{"formula": "tetragonal Sr3MnSnO7 (strontium manganese tin oxide)", "sg": "#107", "xc": "r2SCAN+U", "average volume per atom [Å^3/atom]": 13}
{"formula": "monoclinic (SCl3)(BrCl4)", "sg": "#8", "xc": "r2SCAN+D4", "average volume per atom [Å^3/atom]": 29}
{"formula": "hexagonal intermetallic YNiCu4", "sg": "#187", "xc": "DFT (r2SCAN)", "average volume per atom [Å^3/atom]": 14}
{"formula": "hexagonal CaCuSb (calcium copper antimonide)", "sg": "#194", "xc": "DFT (PBE)", "average volume per atom [Å^3/atom]": 24, "observed": "volume = 23.29 Å³/atom (diffraction)"}
{"formula": "half-Heusler TiPtSn", "xc": "DFT (r2SCAN)", "average volume per atom [Å^3/atom]": 20, "observed": "volume = 19.48 Å³/atom (diffraction)"}
{"formula": "tetragonal KCoO2 (potassium cobalt oxide)", "sg": "#122", "xc": "PBE+U", "average volume per atom [Å^3/atom]": 16, "observed": "KCoO2 (P4/nmm): volume = 14.36 Å³/atom (diffraction)"}
{"formula": "tetragonal Ag3CuF5 (silver copper fluoride)", "sg": "#127", "xc": "DFT (r2SCAN)", "average volume per atom [Å^3/atom]": 14}
{"formula": "rhombohedral intermetallic La2Rh7", "sg": "#166", "xc": "DFT (r2SCAN)", "average volume per atom [Å^3/atom]": 18, "observed": "La2Rh7 (P63/mmc): volume = 17.63 Å³/atom (diffraction)"}
{"formula": "monoclinic Na8Fe3S8 (sodium iron sulfide)", "sg": "#5", "xc": "DFT (PBEsol)", "average volume per atom [Å^3/atom]": 21}
{"formula": "orthorhombic intermetallic Y3Os", "sg": "#62", "xc": "DFT (r2SCAN)", "average volume per atom [Å^3/atom]": 27}
{"formula": "hexagonal intermetallic YFe2Co3", "sg": "#191", "xc": "DFT (r2SCAN)", "average volume per atom [Å^3/atom]": 14}
{"formula": "rhombohedral intermetallic GdRh3", "sg": "#166", "xc": "DFT (r2SCAN)", "average volume per atom [Å^3/atom]": 17}
{"formula": "trigonal Li3LuI6 (lithium lutetium iodide)", "sg": "#162", "xc": "r2SCAN+rVV10", "average volume per atom [Å^3/atom]": 32}
{"formula": "orthorhombic Hf4Nb2O13 (hafnium niobium oxide)", "sg": "#46", "xc": "r2SCANh", "average volume per atom [Å^3/atom]": 10}
{"formula": "rhombohedral CaCu3As2 (calcium copper arsenide)", "sg": "#166", "xc": "HSE06+D3", "average volume per atom [Å^3/atom]": 17}
{"formula": "orthorhombic CaCd2F6 (calcium cadmium fluoride)", "sg": "#71", "xc": "DFT (r2SCAN)", "average volume per atom [Å^3/atom]": 13}
{"formula": "tetragonal TlRa2Br5 (thallium radium bromide)", "sg": "#140", "xc": "r2SCAN+rVV10", "average volume per atom [Å^3/atom]": 36}
{"formula": "orthorhombic BaCo2O4 (barium cobalt oxide)", "sg": "#44", "xc": "r2SCAN+U", "average volume per atom [Å^3/atom]": 15}
{"formula": "Cs2Rb4SbP", "sg": "R-3m", "xc": "r2SCAN+rVV10", "average volume per atom [Å^3/atom]": 39}
{"formula": "cubic intermetallic ScMnNi4", "sg": "#216", "xc": "DFT (r2SCAN)", "average volume per atom [Å^3/atom]": 13}
{"formula": "cubic InCl (indium chloride)", "sg": "#221", "xc": "HSEsol", "average volume per atom [Å^3/atom]": 26, "observed": "InCl (P213): volume = 29.56 Å³/atom (diffraction)"}
{"formula": "cubic Zr3O4 (zirconium oxide)", "sg": "#220", "xc": "DFT (PBE)", "average volume per atom [Å^3/atom]": 11}
{"formula": "LiCuF4", "sg": "P-3", "xc": "DFT (r2SCAN)", "average volume per atom [Å^3/atom]": 10}
{"formula": "trigonal TaRh2B2 (tantalum rhodium boride)", "sg": "#144", "xc": "DFT (PBE)", "average volume per atom [Å^3/atom]": 11}
{"formula": "AcTaO4", "sg": "Cmc21", "xc": "r2SCANh", "average volume per atom [Å^3/atom]": 14}
{"formula": "tetragonal CoCl2 (cobalt chloride)", "sg": "#122", "xc": "r2SCAN+rVV10", "average volume per atom [Å^3/atom]": 24, "observed": "CoCl2 (R-3m): volume = 21.09 Å³/atom (diffraction)"}
{"formula": "cubic Rb2RuTaO6 (rubidium ruthenium tantalum oxide)", "sg": "#225", "xc": "DFT (r2SCAN)", "average volume per atom [Å^3/atom]": 13}
{"formula": "LiGa4", "sg": "I4/m", "xc": "DFT (PBE)", "average volume per atom [Å^3/atom]": 18}
{"formula": "rhombohedral intermetallic Co5Pt", "sg": "#155", "xc": "DFT (r2SCAN)", "average volume per atom [Å^3/atom]": 12}
{"formula": "tetragonal CaEuRu4P4 (calcium europium ruthenium phosphide)", "sg": "#123", "xc": "DFT (r2SCAN)", "average volume per atom [Å^3/atom]": 17}
{"formula": "monoclinic TlCuTiF7 (thallium copper titanium fluoride)", "sg": "#4", "xc": "r2SCAN+U", "average volume per atom [Å^3/atom]": 14}
{"formula": "LuOCl", "sg": "P4/nmm", "xc": "hybrid DFT (HSE06)", "average volume per atom [Å^3/atom]": 19}